DFT results

| Compound | Symmetry | System | Method | Remark | Result | experiment |
|---|---|---|---|---|---|---|
| cubic calcium zirconate | - | - | PBE | - | theoretical band-gap energy 3.36 eV | - |
| CoCuTi2 | P4/mmm, no. 123 | +2% uniaxial strain along [100] | r²SCAN | - | electronic density of states near the Fermi level (within about 0.2 eV) 1.067 states/eV per atom; ⟨vF⟩ 2.529 10⁵ m/s; elastic strain energy 2.499 meV atom⁻¹; σ_uniaxial (tensile > 0) 2.842 GPa | - |
| B1 sodium chloride | - | - | r²SCAN | - | melting point 1044 K | melting point = 1074 K (NaCl type) |
| sodium hexafluoroantimonate (NaSbF6) | Fm-3m, no. 225 | - | PBEsol | - | static dielectric constant ε0 3.5 | - |
| CuAu-ordered Ga2PAs | P-4m2 | - | LDA | - | lattice constant a 3.890 Å; lattice parameter c 5.502 Å; ρ 4.892 g/cm3; mean nearest-neighbor separation 2.369 Å | - |
| ordered AlSe0.25S0.75 | P3m1, no. 156 | - | PBE+D3(BJ) | without LO-TO splitting | highest phonon wavenumber at q = 0 (without LO–TO splitting) 492 cm^-1 | - |
| AgMnNa3O3 | Cc, no. 9 | - | r²SCAN | - | largest atomic spin magnetic moment 4.260 μ_B | - |
| magnesium germanium nitride (MgGeN2) | P3m1, no. 156 | at 8 GPa | PBEsol | without LO-TO splitting | highest phonon wavenumber at q = 0 (without LO–TO splitting) 851 cm^-1 | - |
| Ge2CO2 | I-4m2 | +1% biaxial strain in the (001) plane | PBE+D3(BJ) | - | theoretical band-gap energy 1.35 eV | - |
| GST124 (GeSb2Te4) | I-4m2, no. 119 | - | SevenNet-0 (machine-learned potential) | - | formation enthalpy -0.05 eV/atom | GeSb2Te4 (layered tetradymite-like, R-3m): formation enthalpy = -79.14 kJ/mol (298 K, silver-saturated, extrapolated from 455-505 K, EMF of galvanic cells) |
| FeNiO2 | Fd-3m, no. 227 | - | PBEsol | not the ground state | net magnetization 1.49 μB/atom | - |
| C4RuSc3 | Immm, no. 71 | - | MACE-MPA-0 (machine-learned potential) | - | mean atomic volume 11.5 Å3/atom | volume = 11.51 Å³/atom (293 K, diffraction) |
| CdGaMn2Ni4 | R-3m, no. 166 | - | PBEsol | - | mean atomic volume 12.4 Å3/atom | - |
| ordered Sn0.2Si0.8C | P3m1, no. 156 | +4.5% uniaxial strain along [11-20] | PBEsol | - | electron band mass 0.44 mₑ | - |
| tungsten (W) | Im-3m, no. 229 | - | PBEsol | - | electronic density of states near the Fermi level (within about 0.2 eV) 0.442 states/eV per atom; ⟨vF⟩ 8.375 10⁵ m/s; G_Hill 156.4 GPa; Young's modulus E in the Hill approximation 406.4 GPa; C11 566.5 GPa; C12 221.9 GPa | shear modulus = 148 GPa (approximate, sample dependent), Young's modulus = 407 GPa (bcc, 293 K), C11 = 501 GPa (cubic, single crystal, 293 K), C12 = 204 GPa (single crystal, 300 K) |
| GeSi4C4Sn | P3m1 | +1.6% biaxial strain in the (11-20) plane | PBE | - | theoretical band-gap energy 0.00 eV | - |